{"formula": "CuScO2 (copper scandium oxide)", "sg": "Pna2_1, no. 33", "case": "on the lattice of CuGaO2", "experiment": "unstrained CuScO2 (3-layer polytype, R-3m): optical gap 3.88 eV (powder, UV-vis absorption spectra)", "xc": "DFT-PBEsol", "calculated lowest direct bandgap [eV]": 1.258}